Computed values

When a (11-20)-oriented surface of trigonal GaAlNP (space group P3m1, no. 156) (3.5 Å film) is calculated with HSE06, the valence band maximum below the vacuum level is 6.17 eV. When a (11-20)-oriented surface of rhombohedral Pb2SSe (space group R-3m, no. 166) (4.2 Å film) is calculated with PBE+rVV10L (remark: doubtful: it includes the strain energy of another functional's geometry), the surface formation energy is 0.33 J/m2. We ran PBEsol on a neutral Si vacancy (site 1 of 2) in CaZrCo4Si4 (space group C2/m) (30-atom cell) and found that its mean outward displacement of first-shell atoms from the defect site is -0.077 Å and its max. displacement of host atoms is 0.163 Å. We ran LDA on a (11-20)-oriented surface of rhombohedral ZrTaC2 (space group R-3m, no. 166) (8.0 Å film) and found that its density of states N(E) averaged over approximately EF ± 0.2 eV is 0.293 states/eV per atom. We ran LDA on a neutral Mg vacancy in orthorhombic MgGeN2 (space group Pna21) (32-atom cell) and found that its calculated widest gap in the density of states around EF is 2.545 eV and its calculated gap between the highest occupied and lowest unoccupied levels is 0.000 eV. Experimentally, MgGeN2 (Pna21) has a band gap of 4.28 eV (film, optical transmittance). We ran r2SCAN on a neutral missing zinc atom (v_Zn) in tetragonal Mg3Zn2O5 (space group I4/mmm, no. 139) (50-atom cell) and found that its mean outward displacement of first-shell atoms from the defect site is 0.144 Å and its max. displacement of host atoms is 0.172 Å. We ran EAM (force field) on monoclinic NiCuAl (space group Cm, no. 8) (remark: doubtful: it relaxed to a cell whose proportions differ from the given one's by over 8%) and found that its bulk elastic modulus is 70 GPa. When a neutral As-on-Cd antisite in SrCdZnAs2 (space group P3m1) (45-atom cell, from the pure elements) is calculated with PBE+D3 (remark: doubtful: it includes the strain energy of another functional's geometry), the energy of formation is 1.54 eV. When orthorhombic ZnScGaO4 (space group Imma, no. 74) is calculated with MACE-MPA-0+D3(BJ) (machine-learned potential), the GH is 70.67 GPa, the modulus of elasticity (Hill average) is 186.7 GPa, the highest Gamma-point phonon wavenumber of the calculated cell is 640.6 1/cm, the alloy formation enthalpy from the Fd-3m parent compounds ZnGa2O4 and ZnSc2O4 is 34.20 meV atom⁻¹, the isotropic Poisson ratio (VRH) is 0.321 and the longitudinal sound speed in the polycrystalline material is 7.250 km/s. We ran PBEsol on orthorhombic CoNiCu (space group Imm2, no. 44) and found that its a is 2.459 Å, its cell parameter along the b axis is 3.520 Å, its lattice parameter c is 7.412 Å, its mass per unit volume is 9.378 g cm⁻³, its average nearest-neighbor distance is 2.450 Å and its minimum interatomic distance is 2.449 Å. When monoclinic NbWGeSi3 (space group Pm, no. 6) is calculated with PBEsol, the density of states N(E) averaged over approximately EF ± 0.4 eV is 0.267 states/eV per atom. When TiPdGe (space group P-62m) is calculated with PBE, the volume is 15.9 Å^3/atom. In the lab, TiPdGe (P-62m) shows a volume of 15.52 Å³/atom (293 K, diffraction). We ran PBE on tetragonal ReMoO6 (space group P4/mmm, no. 123) and found that its density of states N(E) averaged over approximately EF ± 0.4 eV is 0.164 states/eV per atom. When an antimony atom occupying a sulfur lattice site (Sb_S) in trigonal Pt2SSe3 (space group P3m1, no. 156) (1 in 4) is calculated with r²SCAN+rVV10, the density of states N(E) averaged over approximately EF ± 0.4 eV is 0.207 states/eV per atom. We ran PBEsol on a (0 1 0)-oriented surface of orthorhombic NiCu2 (space group Immm, no. 71) (3.5 Å film) and found that its surface formation energy is 2.12 J/m2. We ran HSE03 on a lanthanum atom occupying a scandium lattice site (La_Sc) in elpasolite Cs2NaScCl6 (1 in 4) and found that its calculated widest gap in the density of states around EF is 5.376 eV and its calculated gap between the highest occupied and lowest unoccupied levels is 5.376 eV.